When WReO$_6$ in Pmma, orthorhombic is calculated with rev-vdW-DF2, the atomic volume is 12.5 Å^3/atom.
When niobium phosphide (NbP) in I4$_1$md, tetragonal is calculated with PET-OMAD-S+D3(BJ) (machine-learned potential), the atomic volume is 15.0 Å^3/atom.
When GaAl$_2$P$_3$ in Cm, monoclinic is calculated with PBE, the atomic volume is 20.9 Å^3/atom.
We ran PBE on Ru in P63/mmc and found that its atomic volume is 13.8 Å^3/atom.
When fcc titanium is calculated with CHGNet 0.3.0 (machine-learned potential), the atomic volume is 17.4 Å^3/atom. When Ti (P63/mmc) is measured, the volume is 17.66 Å³/atom (diffraction).
When gallium oxide (Ga$_2$O$_3$) in P$\bar{3}$m1, trigonal is calculated with PBEsol, the atomic volume is 10.7 Å^3/atom. As measured, Ga2O3 (C2/m) has a volume of 10.44 Å³/atom (273 K, diffraction).
We ran SevenNet-l3i5 (machine-learned potential) on hafnium disulfide (HfS$_2$) in P4$_2$/nmc, tetragonal and found that its atomic volume is 20.6 Å^3/atom.
We ran r²SCAN on sodium lanthanum titanate (NaLaTi$_2$O$_6$) in P4/mmm, tetragonal and found that its atomic volume is 11.7 Å^3/atom.